First-principles data

hexagonal cobalt(II) selenide (P6_3/mmc) by r²SCAN => volumetric mass density 7.958 g/cm³, average distance from each atom to its closest neighbor 2.435 Å, cell length a 3.526 Å, lattice parameter c 5.344 Å, average nearest-neighbor distance at the 6-coordinate Co site 2.435 Å; vs measured: density 7.65 g/cm³ (288 to 298 K), a = 3.613, c = 5.3 Å (B8_1)
tetragonal ordered W1.5Mo1.5Ru (P-4m2) by HSE06 => wavenumber of the lowest-lying optical phonon at the Brillouin zone centre (negative if imaginary) 80.39 cm-1
monoclinic AgAu2Al (Cm) by PET-OMAD-S (machine-learned potential) => wavenumber of the lowest-lying optical phonon at the Brillouin zone centre (negative if imaginary) 69.94 cm-1
MnP-type NiSi (Pnma) by AM05 => atomic volume 11.7 Å^3/atom; vs measured: volume 12.10 Å³/atom (diffraction)
rhombohedral Mg2HgZnTe4 (R3m) by r²SCAN => average electron effective mass 0.10 m_0
trigonal AuAlS2 (P3m1) by PET-OMat-S+D3(BJ) (machine-learned potential) => atomic volume 17.8 Å^3/atom
monoclinic gallium(III) sulfide (Cc), uniaxial strain ε = -0.5% along [010] by PET-OMat-S (machine-learned potential) => atomic volume 22.8 Å^3/atom; vs measured: unstrained Ga2S3 (Cc): volume 21.34 Å³/atom (294 K, diffraction)
monoclinic Sr3Ca3Pt3Ag2Au (C2) by r²SCAN => shortest Ag–neighbor distance in the first coordination shell 2.791 Å, maximum distance from Ag to its first-shell neighbors 3.323 Å
tetragonal YScAl2N4 (P4mm) by LC-ωPBE => calculated minimum direct energy gap 6.121 eV
trigonal CaYAu2Ge2 (P-3m1) by HSEsol => elastic stiffness constant C33 76.68 GPa, elastic stiffness constant C44 41.74 GPa, isotropic Poisson ratio (VRH) 0.262, speed of sound (longitudinal, polycrystalline) 3.955 km/s, transverse elastic wave velocity in the polycrystal 2.248 km/s, Debye temperature (elastic) 269.6 K
tetragonal Ni2AgGa (I4/mmm) by PBEsol => ΔEf -0.12 eV per atom
rhombohedral KGeBi (R3m) by PBEsol => bulk modulus B 25 GPa